With LAK, we obtain for cubic perovskite PbKCl3 a bulk modulus of 24 GPa.

With r2SCAN, we obtain for MnTiLa2O6 (Fm-3m, cubic) a theoretical bandgap energy of 0.00 eV.

With PBEsol, we obtain for AgNi (P4/mmm) (+2.4% uniaxial strain along [001]) a lattice constant a of 2.670 Å, a c-axis length of 3.790 Å, a density of 10.24 g cm⁻³, an average nearest-neighbor distance ⟨dNN⟩ of 2.670 Å, a minimum distance from Ni to its nearest neighbors of 2.670 Å and a distance from Ni to its farthest first-shell neighbor of 2.675 Å.

With rev-vdW-DF2, we obtain for 1T-TiS2 (P-3m1, trigonal) (+2% biaxial strain in the (0001) plane, other dimensions held) a lowest zone-center optical phonon frequency (negative if imaginary) of 127.4 1/cm.

With r2SCAN, we obtain for a 2D form of ordered WS0.5Se1.5 a theoretical Eg (direct) of 1.836 eV.

Calculations on Ta2PbSiGe4 (P-42m) with PBEsol yield a density of electronic states g(E) within roughly 0.2 eV on either side of the Fermi level of 0.680 states/eV per atom.

Calculations on PbCs2O3 (Cmc21, orthorhombic) with HSE06@PBE yield a theoretical bandgap energy of 2.95 eV.

With PET-MAD-S 1.6 (machine-learned potential), we obtain for ordered Sn0.5Si0.5C (P3m1, trigonal) (P3m1 order with 12% unlike pairs) a total energy with respect to the P3m1 configuration with 25% unlike-atom pairs of 3.717 meV/atom.

Calculations on 8H-SiC (+2% biaxial strain in the (0001) plane) with HSE06@PBE yield a theoretical Eg (direct) of 3.883 eV. Experiment gives unstrained SiC (3C, F-43m) a smallest direct gap of 6.0 eV (298 K).

Calculations on ZnCdSi2O6 (R3, rhombohedral) (+3% uniaxial strain along [1-100]) with PBEsol yield a theoretical bandgap energy of 2.92 eV.

With SevenNet-l3i5 (machine-learned potential), we obtain for TiTaMo6 (P4/mmm) (+1% uniaxial strain along [100]) an atomic volume of 16.1 Å³ per atom.

Calculations on SiO2 (P3121, trigonal) (+1.2% biaxial strain in the (0001) plane) with LDA yield a lattice constant a of 4.936 Å, a c-axis length of 5.370 Å, a density of 2.642 g cm⁻³, an average nearest-neighbor distance ⟨dNN⟩ of 1.614 Å, a minimum distance from Si to its nearest neighbors of 1.614 Å and a distance from Si to its farthest first-shell neighbor of 1.618 Å. In experiments on unstrained SiO2 (P3221), a = 4.912, c = 5.404 Å (diffraction). In experiments on unstrained SiO2 (β-quartz (low-temperature form, trigonal), P3121), the density is 2.65 g/cm³ (293 K).